DFT results

r2SCAN meta-GGA predicts that NaSbP2Se6 in No. 4 has a density of 4.21 g/cm³, an energy above competing phases of 10 meV/atom and a cohesive energy of 2.95 eV/atom.

r²SCAN+rVV10 predicts that zirconium diiodide in No. 160 has a density-of-states mass of the holes of 2.761 mₑ, a holes' distance to the next band at their edge of 3.00 eV, a contrast between the electrons' and the holes' directions of 12.3 and a mean mass of the heavier carrier of 0.62 mₑ.

r2SCAN meta-GGA gives SrHgTeS in Cmc21 a computed Kane energy of the transition across the least direct gap of 2.74 eV and a computed height of the onset of absorption above the band gap of 0.03 eV.

r2SCAN meta-GGA gives Nb4FeBe in P4/mcc a computed band gap of 0.00 eV.

r2SCAN meta-GGA predicts that rubidium tellurate in No. 227 has a magnetic moment of 0.00 μB/atom.

HSE06 hybrid DFT predicts that ZrNaTeSe in No. 160 has a density of 5.33 g/cm³.

r2SCAN meta-GGA predicts that the Ba-Co-Al compound BaCo2Al9 in No. 191 has a formation energy of -0.42 eV/atom.

r²SCAN+rVV10 gives K3Cu3Sb2 (potassium copper antimonide) in No. 166 a volume of 27.4 Å³/atom.

r²SCAN+rVV10 gives calcium niobium oxynitride in No. 9 a formation energy of -2.57 eV/atom.

r2SCAN meta-GGA gives Ca2ThS3 (calcium thorium sulfide) in No. 129 a formation energy of -2.30 eV/atom.

r2SCAN meta-GGA predicts that ZrCrB4 (zirconium chromium boride) in No. 65 (wavelength: 633, thickness: 10) has a chroma C* of 4, a share of sunlight that a flat surface absorbs of 44 %, a transmittance of daylight through a film 10 nm thick of 25 %, a width of the hyperbolic range of photon energy of 0.00 eV and a contrast of the reflectance between polarisations at 633 nm of 13 points.

r2SCAN meta-GGA predicts that the La-Zn-Ga compound LaZn2Ga2 in No. 139 has a phonon-limited resistivity at 300 K along the best direction in r2SCAN of 13.12 μΩ cm, a ratio of the highest to the lowest resistivity by direction in r2SCAN of 1.17, a phonon-limited resistivity at 77 K by Ziman's formula of 2.52 μΩ cm, a rise of the phonon-limited resistivity with temperature at 300 K in r2SCAN of 0.353 % per K, a Drude lifetime of the electrons at 300 K in r2SCAN of 13.3 fs and a plasma energy in r2SCAN of 5.16 eV.

r²SCAN+rVV10 predicts that BaBeAlI7 (barium beryllium aluminum iodide) in No. 1 has a volume of 41.7 Å³/atom.

r2SCAN meta-GGA predicts that the Nb-Rh compound NbRh in No. 123 has a density of 10.39 g/cm³, an energy above competing phases of 0 meV/atom, a cohesive energy of 6.36 eV/atom and a states at Fermi level of 0.79 per eV per atom.

r²SCAN+rVV10 gives RbAsSe2 in P21/c a volume of 34.0 Å³/atom. Experimentally, RbAsSe2 (C2/c) has a volume of 32.94 Å³/atom (diffraction).

r²SCAN+rVV10 gives Li2MoAgB4 (lithium molybdenum silver boride) in No. 187 a density of 5.12 g/cm³, a cohesive energy of 5.00 eV/atom and a states at Fermi level of 0.238 per eV per atom.